Crystal & Space group & System & Theory & Remark & Result & measured \\
\hline
MgTa₄InC₂ & P6̄m2 & - & TPSS & - & N(E) within ~0.2 eV of EF 0.417 states/eV per atom & - \\
SrNiP₆ & C2/m & - & PET-OMat-S (machine-learned potential) & - & lowest q = 0 optical phonon frequency ν_opt (minus sign if imaginary) 59.39 cm^-1 & - \\
Li₄SiGeS₆ & Cm & biaxial ε∥ = -1.5%, (001) plane & PET-MAD-S 1.6 (machine-learned potential) & - & ΔE vs. the undeformed cell 2.120 meV atom⁻¹; mean in-plane stress σ∥ (positive = tensile) -1.194 GPa & - \\
Nb₄TaC₅ & I4/m & - & PBEsol & - & mean atomic volume 11 A^3/atom & - \\
Ti₂VMoTe₈ & Pmm2 & - & BEEF-vdW & doubtful: it includes the strain energy of another functional's geometry & enthalpy of formation -0.4 eV atom⁻¹ & - \\
W2Mo2NbCrC6 & Cm & -3.6% biaxial strain in the (001) plane & HSE06 & - & mean atomic volume 10 A^3/atom & - \\
cubic perovskite potassium tantalate & - & - & PBEsol & - & mean atomic volume 13 A^3/atom & volume 12.69 Å³/atom (298 K, diffraction) \\
germanium carbide (GeC) & P3m1 & under an applied pressure of 6 GPa & HSE06 & - & volumetric strain -2.837 % & - \\
CuAlW2O8 & P-3m1 & - & PBEsol0 & - & strong-absorption onset (α = 10 μm⁻¹) 4.780 eV; reflectance (589 nm) 10.20 %; index of refraction at 589 nm 1.939; extinction coefficient at 589 nm 0.000; index of refraction at 193 nm 2.121; extinction coefficient at 193 nm 0.132 & - \\
Sn₃Se₂Te & P3̄m1 & lattice fixed to that of Ge₃Se₂Te & rev-vdW-DF2 & - & compression modulus 91 GPa & - \\
Co₃Ag₃Cu & Cm & - & PBEsol & - & mean atomic volume 13 A^3/atom & - \\
BaCo2Ge2 & I4/mmm & - & RPA@r2SCAN & doubtful: it includes the strain energy of another functional's geometry & enthalpy of formation -0.3 eV atom⁻¹ & - \\